GGA-PBEsol run on Ag1 Mg2 Y1 [F4̄3m, no. 216] finished: volume = 21.6 Å³/atom
vdW-DF2 run on Ba2CoAgN [P4/mmm] finished: density of states within about 0.4 eV of the Fermi level = 0.526 states/eV per atom
LDA (VWN) run on Co1 Pd1 [P6̄m2, no. 187] finished: density of states within about 0.4 eV of the Fermi level = 1.142 states/eV per atom, spin polarisation near the Fermi level = -56.05 %, largest spin moment on one atom = 1.978 μB [experiment: Co0.5Pd0.5 (alloy, Fm-3m): ordered moment = 1.97 μB (for Co, magnetic diffuse neutron scattering)]
PBEsol+D3(BJ) run on Au1 Ga2 Sn1 Sr1 [Imm2, no. 44] finished: density of states within about 0.2 eV of the Fermi level = 0.320 states/eV per atom
r2SCAN+D3(BJ)-ATM run on mitrofanovite Pt₃Te₄, S(Te) center (site 1 of 2), 1 in 16 finished: density of states within about 0.4 eV of the Fermi level = 0.314 states/eV per atom
HSE06 run on SrMn2F6 [P-31m] finished: magnetic moment = 1.11 μB/atom
HSE06 run on Br6 Po1 Rb2 [I4/m, no. 87], Cl(Br) center (3-fold site), 1 in 24 finished: theoretical widest gap near the Fermi level = 3.550 eV, theoretical gap between filled and empty levels = 3.550 eV
HSE06 run on Y9ZrIn6 [P-1], close pair finished: density of states within about 0.4 eV of the Fermi level = 0.546 states/eV per atom
rVV10 run on Cl16 Cs6 Ir3 Na3 O2 [P1̄, no. 2], far pair finished: net spin moment of the cell = 2 μB, largest spin moment on one atom = 0.424 μB
PBEsol+DMFT run on Au2 Mg1 Mn1 [P4/mmm, no. 123], Re(Mn) center, 1 in 8 finished: largest lasting moment of a d shell in the paramagnet = 3.774 μB, largest instantaneous moment of a d shell = 3.868 μB
HISS run on In2 Ta5 Ti1 [I4/mmm, no. 139] finished: volume = 18.4 Å³/atom
r2SCAN+rVV10 run on (1 1 0)-oriented Co1 Ru1 Sc1 Zr1 surface [F4̄3m, no. 216], 4.5 Å film finished: surface energy = 2.17 J/m2